Ti (R3̄m, No. 166), +0.8% uniaxial strain along [1-100]
functional: MEAM (force field)
volume per atom: 18 Å^3/atom
experiment: unstrained Ti (P63/mmc): volume = 17.64 Å³/atom (diffraction)

Ti₄NbC₃N₂ (R3̄m, No. 166)
functional: DFT (PBEsol)
volume per atom: 10 Å^3/atom

Co4Pt5Cu (P4/mmm), +2% biaxial strain in the (001) plane
functional: DFT (PBEsol)
volume per atom: 13 Å^3/atom

HgAlBr₄ (P1̄, No. 2)
functional: rev-vdW-DF2
volume per atom: 31 Å^3/atom

C54 TiGe2 (Fddd), -1.5% uniaxial strain along [010]
functional: DFT (r2SCAN)
volume per atom: 16 Å^3/atom
experiment: unstrained TiGe2 (Fddd): volume = 15.97 Å³/atom (diffraction)

MoNi3 (Pmmn), +2.4% biaxial strain in the (010) plane
functional: DFT (LDA)
volume per atom: 11 Å^3/atom
experiment: unstrained MoNi3 (Pmmn): volume = 11.90 Å³/atom (diffraction)

6H-ZnS, +1% biaxial strain in the (10-10) plane
functional: PET-OMat-S (machine-learned potential)
volume per atom: 20 Å^3/atom
experiment: unstrained ZnS (10-layer polytype, P63mc): volume = 19.76 Å³/atom (diffraction)

BeCuGaSe₃ (Cc, No. 9), +0.5% biaxial strain in the (001) plane
functional: DFT (PBEsol)
volume per atom: 20 Å^3/atom

Zr₃S₂Se₂Te₂ (P3m1, No. 156)
functional: vdW-DF
volume per atom: 29 Å^3/atom

Ti₁₂CO₃N₂ (Cmm2, No. 35), at 7.5 GPa
functional: hybrid DFT (HSE06)
volume per atom: 12 Å^3/atom

Cu6ZnO8 (Fm-3m), -1% uniaxial strain along [111]
functional: DFT (r2SCAN)
volume per atom: 12 Å^3/atom

C₂H₈IN (C2/m, No. 12), at 3 GPa
functional: rVV10
volume per atom: 9 Å^3/atom